PBE run on calcium magnesium fluoride CaMgF4 (#65), Sb_Mg center, 1 in 4 finished: lattice constant a = 7.066 Å, cell parameter along the b axis = 7.137 Å, unit-cell parameter c = 3.487 Å, average bond length at the dopant site (6 nearest neighbors) = 2.454 Å, relative variation of the volume per atom = 6.154 %
PBEsol run on digallium pentatelluride (Ga2Te5) (#87), (100) surface, 7.9 Å film finished: theoretical band gap = 1.13 eV [lab value: Ga2Te5 (I4/m): smallest direct gap 1.36 eV (film, optical absorption corrected for scattering)]
PBE run on cubic rubidium hexafluorogermanate finished: average volume per atom = 18.5 A^3/atom [lab value: Rb2GeF6 (P63mc): volume 16.35 Å³/atom (diffraction)]
PBEsol run on LiPd2Sn intermetallic (#225), (110) surface, 4.4 Å film (remark: doubtful) finished: work function Φ = 4.14 eV